Calculated properties

MnBC [P$\bar{6}$m2, no. 187] by PET-OMat-S (machine-learned potential) -> volume 8.4 Å³ per atom
Ag (silver) [Fm$\bar{3}$m, no. 225], +2.4% [110] uniaxial strain by PBE -> volume 18.0 Å³ per atom; vs expt.: unstrained Ag (Fm-3m): volume 17.05 Å³/atom (293 K, diffraction)
SnPb$_{2}$SiGe$_{4}$ [Amm2, no. 38], +1.5% (010) biaxial strain by r2SCAN (remark: doubtful: the average over energy may be far from the value at the Fermi level itself, and can even change the other way) -> density of states within about 0.2 eV of the Fermi level 0.085 states/eV per atom
magnesium tin oxide MgSn$_{3}$O$_{4}$ [Cm, no. 8], at 5 GPa by PBEsol -> density 6.107 g/cm³, mean distance to the nearest neighbour 2.035 Å, mean distance from the Sn site to its 4 nearest neighbours 2.323 Å